Calculated properties

MnP-type nickel monosilicide by r2SCANh => V/N 11.8 Å³ per atom; vs measured: volume 12.15 Å³/atom (diffraction)
Ba2YInSe5 (Cmc21) by B3LYP => calculated direct band gap 2.39 eV; vs measured: band gap 2.31 eV (powder, diffuse reflectance)
ZnSc2S4 (Fd-3m), on the r2SCAN structure by QSGW => calculated direct band gap 2.48 eV; vs measured: optical gap 2.1 eV (at 300 K, by optical measurement)
PbVO2(SeO3)F (Pbca) by GGA-PBE => a-axis lattice constant 8.329 angstrom, b 13.228 angstrom, cell parameter along the c axis 10.024 angstrom; vs measured: a = 8.147, b = 13.026, c = 9.812 Å (293 K, diffraction, on the paper's own axes)
Y5Pb3 (P6_3/mcm) by r2SCAN+rVV10 => enthalpy of formation -0.76 eV atom⁻¹; vs measured: formation enthalpy -519 kJ/mol, or -0.672 eV per atom (give or take 0.037, by direct synthesis calorimetry)
tetragonal thallium monoselenide, cell and ions relaxed in r2SCAN+rVV10 by LC-ωPBE => calculated direct band gap 5.07 eV; vs measured: smallest direct gap 0.99 eV (in the basal plane, polarised optical measurement)
C15 GdFe2 (Fd-3m) by HSEsol => V/N 16.9 Å³ per atom
Cs3Nb2AsSe11 (Cc), on the r2SCAN+rVV10 structure by GLLB-SC => calculated direct band gap 2.24 eV
α-sodium tetrathioantimonate by HSEsol (remark: the highest polar mode's) => TO phonon frequency at Γ 406 cm⁻¹
beta-uranic oxide by revTPSS => V/N 15.5 Å³ per atom; vs measured: UO3 (Pm-3m): volume 17.82 Å³/atom (diffraction)
thortveitite-type dimanganese diphosphate (C2/m) by RPBE (remark: in its own antiferromagnetic order) => magnetic moment 0.00 μB/atom
olivine lithium nickel phosphate by r2SCAN+rVV10 (remark: in its own antiferromagnetic order) => magnetic moment 0.00 μB/atom
hcp elemental magnesium (P6_3/mmc) by r2SCAN+D3 => V/N 22.0 Å³ per atom; vs measured: volume 23.79 Å³/atom (diffraction)
monocalcium gallate (CaGa2O4) (Pna2_1) by PBE+D3 (remark: of the electrons alone, at long wavelengths) => refractive index n 1.89, optical birefringence 0.0488; vs measured: CaGa2O4 (phase not stated): refractive index 1.778 (at 589 nm, greatest principal value)
indium trichloride (InCl3) (C2/m) by GGA-PBE => a-axis lattice constant 6.586 angstrom, b 11.403 angstrom, cell parameter along the c axis 7.156 angstrom, crystallographic angle β 106.83 deg; vs measured: a = 6.415, b = 11.09, c = 6.292 Å (229.99 K, X-ray diffraction, on the paper's own axes)
PbFe12O19 (P63/mmc) by r2SCAN0 => magnetic moment 0.62 μB/atom; vs measured: saturation moment per atom 0.613 μB (hexaferrite)
pyrite-type nickel disulphide by rVV10 => a-axis lattice constant 5.711 angstrom; vs measured: a = 5.676 Å (pyrite)
chalcopyrite CdSnP2 (I-42d), on the r2SCAN+rVV10 structure by HSE => calculated direct band gap 1.20 eV; vs measured: band gap 1.16 eV (300 K, reflectance spectra)
cubic cadmium(II) telluride by GGA-PBE => a-axis lattice constant 6.618 angstrom; vs measured: a = 6.477 Å
LiAlO2 (P41212) by rVV10 => enthalpy of formation -2.92 eV atom⁻¹; vs measured: formation enthalpy -1190 kJ/mol, or -3.08 eV/atom (298 K, Kubaschewski's thermochemical tables)
α-diarsenic tritelluride by HSE06+D3 => a-axis lattice constant 13.965 angstrom, b 3.961 angstrom, cell parameter along the c axis 9.651 angstrom, crystallographic angle β 95.46 deg; vs measured: a = 14.4 Å (300 K, on the paper's own axes)
PrPt2 (Fd-3m) by PBE+D3 => enthalpy of formation -1.00 eV atom⁻¹
Ti2GaN MAX phase by revPBE+D3 => enthalpy of formation -1.29 eV atom⁻¹
wittichenite (BiCu3S3) by optB86b-vdW => a-axis lattice constant 6.533 angstrom, b 7.491 angstrom, cell parameter along the c axis 10.611 angstrom; vs measured: a = 6.706 Å (300 K, powder XRD, on the paper's own axes)
foordite (tin niobate) by MS2 => enthalpy of formation -2.44 eV atom⁻¹
Heusler Co2TiAl (Fm-3m) by PET-OMat (a learned potential that was trained on PBE), at its own relaxed structure and not DFT's => V/N 12.3 Å³ per atom
niobium(V) iodide (NbI5) (P-1), cell and ions relaxed in r2SCAN+rVV10 by G0W0 and the Wannier-Mott model, for the lowest exciton, which may be dark or indirect (remark: estimated for the indirect exciton, with the direct one at 1.51 eV, and with the binding by the Wannier–Mott model) => calculated optical band gap 1.40 eV; vs measured: NbI5 (phase not stated): band gap 1.0 eV
GdNi (Cmcm) by GGA-PBEsol => a-axis lattice constant 3.679 angstrom, b 10.128 angstrom, cell parameter along the c axis 4.177 angstrom; vs measured: a = 3.764, b = 10.329, c = 4.242 Å (diffraction, on the paper's own axes)
dipotassium chromate (K2CrO4) (Pnma) by r2SCAN+rVV10 => V/N 16.0 Å³ per atom; vs measured: volume 16.84 Å³/atom (diffraction)
half-Heusler ZrCoSb (F-43m) by PBE0 => a-axis lattice constant 6.028 angstrom; vs measured: a = 6.068 Å (half-Heusler)
LiCrGe2O6 pyroxene by HSE06+D3 => spin moment of chromium 2.39 μ_B; vs measured: ordered moment 2.33 μB (monoclinic pyroxene, low-temperature, powder, for Cr, neutron diffraction)
Tl4CdI6 (P4/mnc) by optB88-vdW => enthalpy of formation -0.66 eV atom⁻¹